Calculated properties

cubic intermetallic LiRhGa₂ in Fm3̄m by DFT-PBEsol → density ρ 7.742 g/cm³, ⟨d_NN⟩ 2.590 angstrom, cell length a 5.980 angstrom, Rh-site bond length averaged over the 8 nearest neighbours 2.590 angstrom [observed: a = 6 Å (single crystal, 295 K, single-crystal X-ray diffraction)]
cubic PbSrTi₂O₆ (lead strontium titanium oxide) in Fm3̄m by DFT-r2SCAN → formation enthalpy -3.03 eV per atom
rhombohedral TaNb₃CP₃ in R3m by LDA (VWN) → density of electronic states g(E) within roughly 0.2 eV on either side of the Fermi level 0.553 states/eV per atom
chalcopyrite copper gallium telluride by DFT-PBE → theoretical bandgap energy 0.18 eV [observed: band gap = 1.2 eV]
monoclinic intermetallic Mo₂Ru₃Co in Cm, +2.4% [010] uniaxial strain by SevenNet-l3i5 (machine-learned potential) → strain energy E_s 3.630 meV atom⁻¹, uniaxial stress σ (positive in tension) 3.147 GPa
monoclinic ordered Mg₀.₃₇₅Zn₀.₆₂₅Se in Pm by DFT-PBEsol → formation enthalpy -0.86 eV per atom
orthorhombic BaPbZr₂O₆ (barium lead zirconium oxide) in Pmm2 by HSE06@PBE → theoretical bandgap energy 4.92 eV
hexagonal Zr₃Co₃Ge₂Si in P6̄ by DFT (LDA) (remark: doubtful) → net magnetic moment μ 0.00 μB/atom
rhombohedral GaAlO₃ (gallium aluminum oxide) in R3̄, P = 12 GPa by PBE0@PBE → theoretical bandgap energy 6.82 eV [observed: GaAlO3 (alloy, R-3c): band gap = 6.45 eV (film, XPS energy-loss onset)]
trigonal MgZn₅O₆ (magnesium zinc oxide) in P3m1, +3% [11̄00] uniaxial strain by PET-OMat-S+D3(BJ) (machine-learned potential) → strain energy E_s 4.007 meV atom⁻¹, uniaxial stress σ (positive in tension) 3.587 GPa
trigonal Hf₃CN₂ in P3̄m1, -0.8% isotropic strain within the (0001) plane by DFT-PBE → lattice strain perpendicular to the (0001) planes 0.524 %
PdNiSi2 in P21/m, +2% biaxial strain in the (001) plane by DFT-PBE → cell length a 5.527 angstrom, b 3.481 angstrom, cell length c 5.801 angstrom, density ρ 6.585 g/cm³, ⟨d_NN⟩ 2.356 angstrom, minimum first-shell distance around Pd 2.454 angstrom
trigonal Y₂InN₃ (yttrium indium nitride) in P3̄m1, -2% [0001] uniaxial strain by DFT (LDA) → cell length a 3.396 angstrom, cell length c 15.95 angstrom, density ρ 6.976 g/cm³, ⟨d_NN⟩ 2.363 angstrom, minimum first-shell distance around Y 2.348 angstrom, maximum first-shell Y–neighbour separation r_max 2.398 angstrom
Li4Ag2ZnGe in R3m by DFT-r2SCAN → density of electronic states g(E) within roughly 0.2 eV on either side of the Fermi level 0.240 states/eV per atom
tetragonal CdAlTlTe₄ (cadmium aluminum thallium telluride) in I4̄, using the CdAlInTe₄ cell parameters by DFT (LDA) → reciprocal of the direction-averaged inverse hole effective mass 0.238 mₑ
PbBrI, freestanding sheet by HSEsol → theoretical bandgap energy 3.43 eV